[r2SCAN+rVV10] I₁₂La₆NaOs [R3̄]: centroid of the phonon DOS = 85 1/cm, θD (from mean phonon frequency) = 163 K, largest phonon band gap = 0 1/cm, vibrational zero-point energy = 15.8 meV atom⁻¹, cv at 298 K = 0.191 J/g·K
[r²SCAN] O₉Rb₂Si₃Th [P6₃/m]: Rb-projected mean phonon frequency = 68 1/cm, Th-projected mean phonon frequency = 127 1/cm, Si-projected mean phonon frequency = 592 1/cm, O-projected mean phonon frequency = 469 1/cm
[r²SCAN] BaO₂Se₂SrZn₂ [P3m1]: Ba-projected mean phonon frequency = 101 1/cm, Sr-projected mean phonon frequency = 127 1/cm, Zn-projected mean phonon frequency = 150 1/cm, O-projected mean phonon frequency = 371 1/cm, Se-projected mean phonon frequency = 136 1/cm
[r²SCAN] CaO₄Zn₃ [Cm]: Ca-projected mean phonon frequency = 258 1/cm, Zn-projected mean phonon frequency = 176 1/cm, O-projected mean phonon frequency = 420 1/cm
[r²SCAN] BaO₄Sr₃ [Cmmm]: Ba-projected mean phonon frequency = 108 1/cm, Sr-projected mean phonon frequency = 136 1/cm, O-projected mean phonon frequency = 278 1/cm
[r2SCAN+U] F₆Fe₄O [P4₂/nmc]: Fe-projected mean phonon frequency = 195 1/cm, O-projected mean phonon frequency = 426 1/cm, F-projected mean phonon frequency = 276 1/cm
[r2SCAN+U] eldfellite-type NaO₈S₂V: Na-projected mean phonon frequency = 145 1/cm, V-projected mean phonon frequency = 296 1/cm, S-projected mean phonon frequency = 683 1/cm, O-projected mean phonon frequency = 515 1/cm
[r²SCAN] Ag2PdPt3S8 [P2/m]: centroid of the phonon DOS = 222 1/cm, θD (from mean phonon frequency) = 426 K, largest phonon band gap = 12 1/cm, vibrational zero-point energy = 41.3 meV atom⁻¹, cv at 298 K = 0.268 J/g·K
[r²SCAN] L12 AgPt₃: Pt-projected mean phonon frequency = 109 1/cm, Ag-projected mean phonon frequency = 156 1/cm
[r2SCAN+U] Ca3Ni3PdO8 [R-3m]: Ca-projected mean phonon frequency = 251 1/cm, Ni-projected mean phonon frequency = 206 1/cm, Pd-projected mean phonon frequency = 262 1/cm, O-projected mean phonon frequency = 426 1/cm
[r2SCAN+rVV10] CdSe [P6₃/m]: Cd-projected mean phonon frequency = 97 1/cm, Se-projected mean phonon frequency = 139 1/cm
[r²SCAN] Ga₂P₂Sr [R3̄m]: Sr-projected mean phonon frequency = 121 1/cm, Ga-projected mean phonon frequency = 161 1/cm, P-projected mean phonon frequency = 269 1/cm
[r²SCAN] AgCrMnS₄ [Imma]: centroid of the phonon DOS = 226 1/cm, θD (from mean phonon frequency) = 433 K, largest phonon band gap = 0 1/cm, vibrational zero-point energy = 42.0 meV atom⁻¹, cv at 298 K = 0.455 J/g·K
[r²SCAN] MgO₃Zr [R3̄]: Mg-projected mean phonon frequency = 298 1/cm, Zr-projected mean phonon frequency = 235 1/cm, O-projected mean phonon frequency = 434 1/cm
[r²SCAN] antifluorite Mg₂Sn [Fm3̄m]: centroid of the phonon DOS = 167 1/cm, θD (from mean phonon frequency) = 319 K, largest phonon band gap = 25 1/cm, vibrational zero-point energy = 31.0 meV atom⁻¹, cv at 298 K = 0.421 J/g·K [experimental value: Debye temperature = 240 K (300 K)]
[r2SCAN+rVV10] AgBaScTe₃ [P2₁/m]: Ag-projected mean phonon frequency = 83 1/cm, Ba-projected mean phonon frequency = 81 1/cm, Sc-projected mean phonon frequency = 173 1/cm, Te-projected mean phonon frequency = 99 1/cm
[r2SCAN+rVV10] SiTe [Cmc2₁]: Si-projected mean phonon frequency = 320 1/cm, Te-projected mean phonon frequency = 97 1/cm
[r²SCAN] IrO₆W [P2₁/c]: Ir-projected mean phonon frequency = 226 1/cm, W-projected mean phonon frequency = 160 1/cm, O-projected mean phonon frequency = 459 1/cm
[r²SCAN] In₂O₅Ti [Pnma]: In-projected mean phonon frequency = 161 1/cm, Ti-projected mean phonon frequency = 335 1/cm, O-projected mean phonon frequency = 427 1/cm
[r²SCAN] cubic NiP₂: centroid of the phonon DOS = 310 1/cm, θD (from mean phonon frequency) = 595 K, largest phonon band gap = 78 1/cm, vibrational zero-point energy = 57.7 meV atom⁻¹, cv at 298 K = 0.511 J/g·K
[r2SCAN+rVV10] BiSiTe₃ [P3̄1m]: Bi-projected mean phonon frequency = 70 1/cm, Si-projected mean phonon frequency = 326 1/cm, Te-projected mean phonon frequency = 95 1/cm
[r²SCAN] stannite Cu₂GeSe₄Zn [I4̄2m]: centroid of the phonon DOS = 152 1/cm, θD (from mean phonon frequency) = 291 K, largest phonon band gap = 27 1/cm, vibrational zero-point energy = 28.2 meV atom⁻¹, cv at 298 K = 0.326 J/g·K [experimental value: Debye temperature = 260 K (polycrystal, from elastic constants, from ultrasonic pulse-echo speeds of sound)]
[r2SCAN+U] AgFe(SeO4)2 [C2/m]: Ag-projected mean phonon frequency = 72 1/cm, Fe-projected mean phonon frequency = 237 1/cm, Se-projected mean phonon frequency = 332 1/cm, O-projected mean phonon frequency = 437 1/cm
[r²SCAN] C₃GaNSi₃ [Pm]: Ga-projected mean phonon frequency = 236 1/cm, Si-projected mean phonon frequency = 474 1/cm, C-projected mean phonon frequency = 726 1/cm, N-projected mean phonon frequency = 633 1/cm
[r2SCAN+rVV10] Au₃Bi₂FrK₂ [R3̄m]: Fr-projected mean phonon frequency = 43 1/cm, K-projected mean phonon frequency = 102 1/cm, Au-projected mean phonon frequency = 57 1/cm, Bi-projected mean phonon frequency = 83 1/cm
[r2SCAN+rVV10] As₂GeTe₄ [Pnma]: Ge-projected mean phonon frequency = 111 1/cm, As-projected mean phonon frequency = 125 1/cm, Te-projected mean phonon frequency = 94 1/cm
[r²SCAN] CuO₇P₂Pb [P2₁/c]: Pb-projected mean phonon frequency = 69 1/cm, Cu-projected mean phonon frequency = 200 1/cm, P-projected mean phonon frequency = 630 1/cm, O-projected mean phonon frequency = 507 1/cm
[r2SCAN+U] AlCrO₆V₂ [R3]: Al-projected mean phonon frequency = 397 1/cm, Cr-projected mean phonon frequency = 310 1/cm, V-projected mean phonon frequency = 298 1/cm, O-projected mean phonon frequency = 474 1/cm
[r²SCAN] H₅K₃Zn [I4/mcm]: K-projected mean phonon frequency = 106 1/cm, Zn-projected mean phonon frequency = 126 1/cm, H-projected mean phonon frequency = 825 1/cm
[r²SCAN] Chevrel-phase Mo₃Te₄: centroid of the phonon DOS = 146 1/cm, θD (from mean phonon frequency) = 281 K, largest phonon band gap = 14 1/cm, vibrational zero-point energy = 27.2 meV atom⁻¹, cv at 298 K = 0.208 J/g·K
[r²SCAN] CsO₆PuTe [Imma]: Cs-projected mean phonon frequency = 42 1/cm, Pu-projected mean phonon frequency = 153 1/cm, Te-projected mean phonon frequency = 250 1/cm, O-projected mean phonon frequency = 396 1/cm
[r²SCAN] Ag₃RbS₂ [C2/m]: Rb-projected mean phonon frequency = 69 1/cm, Ag-projected mean phonon frequency = 76 1/cm, S-projected mean phonon frequency = 200 1/cm